r²SCAN+D4 predicts that rhombohedral GeSb2Te4 has a volume of 31.2 Å³/atom.
Experimentally, NiSeO4 (Cmcm) has a volume of 11.58 Å³/atom (diffraction). r²SCAN+U predicts that NiSeO4 in Cmcm has a volume of 11.7 Å³/atom.
DFT-r2SCAN predicts that ordered W0.25Mo0.75N in P63mc (no spin) has a volume of 10.1 Å³/atom.
r²SCAN+rVV10 gives Ga12SbAs2P9 in Cm a volume of 21.1 Å³/atom.